Simulation summary

When hexagonal ZrNiSi (space group P6₃mc, hexagonal) (on the lattice of TiNiSi) is calculated with DFT (PBEsol), the ab-plane electron-phonon resistivity at 300 K is 23.42 micro-ohm cm, the phonon-limited resistivity along the c axis at 300 K is 54.61 micro-ohm cm, the electron-phonon coupling constant λ is 0.182 and the mean free path le of conduction electrons at 300 K is 18.43 nm.

When hexagonal MoNi₃ (space group P6₃/mmc, hexagonal) is calculated with r2SCAN meta-GGA, the ab-plane electron-phonon resistivity at 300 K is 24.32 micro-ohm cm, the phonon-limited resistivity along the c axis at 300 K is 100.3 micro-ohm cm, the electron-phonon coupling constant λ is 0.488 and the mean free path le of conduction electrons at 300 K is 4.282 nm.

When RuCo2NiSi8 (space group P4/mmm) (+3% biaxial strain in the (001) plane, other dimensions held) is calculated with DFT (PBEsol), the ab-plane electron-phonon resistivity at 300 K is 55.24 micro-ohm cm, the phonon-limited resistivity along the c axis at 300 K is 62.26 micro-ohm cm, the electron-phonon coupling constant λ is 1.249 and the mean free path le of conduction electrons at 300 K is 2.249 nm.

We ran r2SCAN meta-GGA on trigonal In₃P₂As (space group P3̄m1, trigonal) (+1% uniaxial strain along [0001]) and found that its ab-plane electron-phonon resistivity at 300 K is 47.26 micro-ohm cm, its phonon-limited resistivity along the c axis at 300 K is 51.91 micro-ohm cm, its electron-phonon coupling constant λ is 1.155 and its mean free path le of conduction electrons at 300 K is 2.720 nm.

When tetragonal Mg₂Sc₂Cd₃Zn (space group P4̄m2, tetragonal) is calculated with r2SCAN meta-GGA, the ab-plane electron-phonon resistivity at 300 K is 12.47 micro-ohm cm, the phonon-limited resistivity along the c axis at 300 K is 11.24 micro-ohm cm, the electron-phonon coupling constant λ is 0.234 and the mean free path le of conduction electrons at 300 K is 13.06 nm.

When tetragonal NbV₂Au₃ (space group P4/mmm, tetragonal) (on the lattice of NbV2Rh3) is calculated with DFT (PBEsol), the ab-plane electron-phonon resistivity at 300 K is 14.45 micro-ohm cm, the phonon-limited resistivity along the c axis at 300 K is 24.42 micro-ohm cm, the electron-phonon coupling constant λ is 0.506 and the mean free path le of conduction electrons at 300 K is 5.092 nm.

When hexagonal ordered W₀.₆Mo₀.₄C (space group P6̄m2, hexagonal) is calculated with r2SCAN meta-GGA, the ab-plane electron-phonon resistivity at 300 K is 10.21 micro-ohm cm, the phonon-limited resistivity along the c axis at 300 K is 13.51 micro-ohm cm, the electron-phonon coupling constant λ is 0.169 and the mean free path le of conduction electrons at 300 K is 22.72 nm.

We ran DFT (PBEsol) on Pt3Sn (space group P63/mmc) (on the lattice of Ni3Sn) and found that its ab-plane electron-phonon resistivity at 300 K is 15.53 micro-ohm cm, its phonon-limited resistivity along the c axis at 300 K is 3.877 micro-ohm cm, its electron-phonon coupling constant λ is 0.232 and its mean free path le of conduction electrons at 300 K is 16.27 nm. As measured, Pt3Sn (Pm-3m) has a resistivity of 162 μΩ cm (film, 60 nm, 295 K, DC transport on a Hall bar).

When tetragonal PtCuAgZn (space group P4mm, tetragonal) is calculated with r2SCAN meta-GGA, the ab-plane electron-phonon resistivity at 300 K is 5.242 micro-ohm cm, the phonon-limited resistivity along the c axis at 300 K is 4.715 micro-ohm cm, the electron-phonon coupling constant λ is 0.219 and the mean free path le of conduction electrons at 300 K is 21.85 nm.

When SrLaCu2As2 (space group P-3m1) (on the lattice of SrLaPt2As2) is calculated with r2SCAN meta-GGA, the ab-plane electron-phonon resistivity at 300 K is 69.13 micro-ohm cm, the phonon-limited resistivity along the c axis at 300 K is 573.1 micro-ohm cm, the electron-phonon coupling constant λ is 0.467 and the mean free path le of conduction electrons at 300 K is 3.426 nm.

When Rh4TiAl5 (space group P4/mmm) (on the lattice of Rh4CuAl5) is calculated with DFT (PBEsol), the ab-plane electron-phonon resistivity at 300 K is 13.05 micro-ohm cm, the phonon-limited resistivity along the c axis at 300 K is 20.48 micro-ohm cm, the electron-phonon coupling constant λ is 0.177 and the mean free path le of conduction electrons at 300 K is 19.19 nm.

We ran DFT (PBEsol) on LaAu2Ge2 (space group I4/mmm) and found that its ab-plane electron-phonon resistivity at 300 K is 28.46 micro-ohm cm, its phonon-limited resistivity along the c axis at 300 K is 18.49 micro-ohm cm, its electron-phonon coupling constant λ is 0.527 and its mean free path le of conduction electrons at 300 K is 7.709 nm.

When tetragonal CaSc₂AlO (space group P4/mmm, tetragonal) is calculated with r2SCAN meta-GGA, the ab-plane electron-phonon resistivity at 300 K is 30.29 micro-ohm cm, the phonon-limited resistivity along the c axis at 300 K is 37.79 micro-ohm cm, the electron-phonon coupling constant λ is 0.242 and the mean free path le of conduction electrons at 300 K is 6.881 nm.

We ran DFT (PBEsol) on hexagonal MgZr₆Sn (space group P6̄m2, hexagonal) (remark: doubtful) and found that its ab-plane electron-phonon resistivity at 300 K is 71.29 micro-ohm cm, its phonon-limited resistivity along the c axis at 300 K is 51.71 micro-ohm cm, its electron-phonon coupling constant λ is 0.128 and its mean free path le of conduction electrons at 300 K is 8.959 nm.

When hexagonal ZrPdSn (space group P6₃mc, hexagonal) is calculated with DFT (PBEsol) (remark: doubtful), the ab-plane electron-phonon resistivity at 300 K is 40.28 micro-ohm cm, the phonon-limited resistivity along the c axis at 300 K is 82.08 micro-ohm cm, the electron-phonon coupling constant λ is 0.214 and the mean free path le of conduction electrons at 300 K is 17.35 nm.

When rhombohedral BaNiGa₂ (space group R3̄m, rhombohedral) (on the lattice of BaIrGa2) is calculated with r2SCAN meta-GGA, the ab-plane electron-phonon resistivity at 300 K is 34.65 micro-ohm cm, the phonon-limited resistivity along the c axis at 300 K is 146.8 micro-ohm cm, the electron-phonon coupling constant λ is 0.915 and the mean free path le of conduction electrons at 300 K is 3.520 nm.

When NiAs-type ScTe (space group P63/mmc) is calculated with DFT (PBEsol), the ab-plane electron-phonon resistivity at 300 K is 54.88 micro-ohm cm, the phonon-limited resistivity along the c axis at 300 K is 34.56 micro-ohm cm, the electron-phonon coupling constant λ is 0.363 and the mean free path le of conduction electrons at 300 K is 4.140 nm.

We ran r2SCAN meta-GGA on tetragonal Zr₂RuZn (space group P4/mmm, tetragonal) (on the lattice of Ti2RuZn) and found that its ab-plane electron-phonon resistivity at 300 K is 13.94 micro-ohm cm, its phonon-limited resistivity along the c axis at 300 K is 18.66 micro-ohm cm, its electron-phonon coupling constant λ is 0.278 and its mean free path le of conduction electrons at 300 K is 10.57 nm.

When VWC (space group P31m) (on the lattice of TiWC) is calculated with r2SCAN meta-GGA, the ab-plane electron-phonon resistivity at 300 K is 57.48 micro-ohm cm, the phonon-limited resistivity along the c axis at 300 K is 45.22 micro-ohm cm, the electron-phonon coupling constant λ is 0.633 and the mean free path le of conduction electrons at 300 K is 2.654 nm.

When tetragonal TaMoGa (space group I4mm, tetragonal) is calculated with r2SCAN meta-GGA, the ab-plane electron-phonon resistivity at 300 K is 53.02 micro-ohm cm, the phonon-limited resistivity along the c axis at 300 K is 35.89 micro-ohm cm, the electron-phonon coupling constant λ is 0.289 and the mean free path le of conduction electrons at 300 K is 6.122 nm.

When rhombohedral Ba₂ZnSi (space group R3m, rhombohedral) (on the lattice of Ba2AuSi) is calculated with DFT (PBEsol) (remark: doubtful), the ab-plane electron-phonon resistivity at 300 K is 95.42 micro-ohm cm, the phonon-limited resistivity along the c axis at 300 K is 127.3 micro-ohm cm, the electron-phonon coupling constant λ is 0.460 and the mean free path le of conduction electrons at 300 K is 4.168 nm.

When tetragonal ZrTaNb (space group I4mm, tetragonal) is calculated with r2SCAN meta-GGA, the ab-plane electron-phonon resistivity at 300 K is 39.15 micro-ohm cm, the phonon-limited resistivity along the c axis at 300 K is 68.79 micro-ohm cm, the electron-phonon coupling constant λ is 1.301 and the mean free path le of conduction electrons at 300 K is 1.892 nm.

When PtNiCu6 (space group P4/mmm) is calculated with r2SCAN meta-GGA, the ab-plane electron-phonon resistivity at 300 K is 3.591 micro-ohm cm, the phonon-limited resistivity along the c axis at 300 K is 3.516 micro-ohm cm, the electron-phonon coupling constant λ is 0.118 and the mean free path le of conduction electrons at 300 K is 26.50 nm.

When trigonal Y₂ZnAl₃ (space group P3m1, trigonal) is calculated with r2SCAN meta-GGA, the ab-plane electron-phonon resistivity at 300 K is 36.75 micro-ohm cm, the phonon-limited resistivity along the c axis at 300 K is 116.6 micro-ohm cm, the electron-phonon coupling constant λ is 0.650 and the mean free path le of conduction electrons at 300 K is 5.167 nm.

We ran DFT (PBEsol) on tetragonal Ti₄WRu (space group P4/mmm, tetragonal) and found that its ab-plane electron-phonon resistivity at 300 K is 47.38 micro-ohm cm, its phonon-limited resistivity along the c axis at 300 K is 106.8 micro-ohm cm, its electron-phonon coupling constant λ is 1.296 and its mean free path le of conduction electrons at 300 K is 1.562 nm.

When Sc3PtZn2 (space group P-3m1) is calculated with r2SCAN meta-GGA, the ab-plane electron-phonon resistivity at 300 K is 37.77 micro-ohm cm, the phonon-limited resistivity along the c axis at 300 K is 52.74 micro-ohm cm, the electron-phonon coupling constant λ is 0.545 and the mean free path le of conduction electrons at 300 K is 3.465 nm.

When trigonal Pd₂AuSn₂ (space group P3m1, trigonal) is calculated with DFT (PBEsol), the ab-plane electron-phonon resistivity at 300 K is 15.41 micro-ohm cm, the phonon-limited resistivity along the c axis at 300 K is 30.07 micro-ohm cm, the electron-phonon coupling constant λ is 0.340 and the mean free path le of conduction electrons at 300 K is 9.644 nm.

When tetragonal YNiSiN (space group P4/nmm, tetragonal) is calculated with r2SCAN meta-GGA, the ab-plane electron-phonon resistivity at 300 K is 24.07 micro-ohm cm, the phonon-limited resistivity along the c axis at 300 K is 37.77 micro-ohm cm, the electron-phonon coupling constant λ is 0.333 and the mean free path le of conduction electrons at 300 K is 6.734 nm.

We ran r2SCAN meta-GGA on tetragonal CaAgCu (space group P4/nmm, tetragonal) (on the lattice of CaMgCu) and found that its ab-plane electron-phonon resistivity at 300 K is 8.323 micro-ohm cm, its phonon-limited resistivity along the c axis at 300 K is 27.98 micro-ohm cm, its electron-phonon coupling constant λ is 0.176 and its mean free path le of conduction electrons at 300 K is 19.02 nm.

When rhombohedral BaPd₂Sb (space group R3̄m, rhombohedral) is calculated with r2SCAN meta-GGA, the ab-plane electron-phonon resistivity at 300 K is 21.55 micro-ohm cm, the phonon-limited resistivity along the c axis at 300 K is 896.4 micro-ohm cm, the electron-phonon coupling constant λ is 0.460 and the mean free path le of conduction electrons at 300 K is 6.221 nm.

We ran r2SCAN meta-GGA on rhombohedral Ta₂W₃Mo₂ (space group R3̄m, rhombohedral) and found that its ab-plane electron-phonon resistivity at 300 K is 5.141 micro-ohm cm, its phonon-limited resistivity along the c axis at 300 K is 6.432 micro-ohm cm, its electron-phonon coupling constant λ is 0.195 and its mean free path le of conduction electrons at 300 K is 20.82 nm.

We ran r2SCAN meta-GGA on trigonal TaWN₂ (space group P31m, trigonal) (remark: doubtful) and found that its ab-plane electron-phonon resistivity at 300 K is 117.6 micro-ohm cm, its phonon-limited resistivity along the c axis at 300 K is 99.20 micro-ohm cm, its electron-phonon coupling constant λ is 1.434 and its mean free path le of conduction electrons at 300 K is 1.210 nm.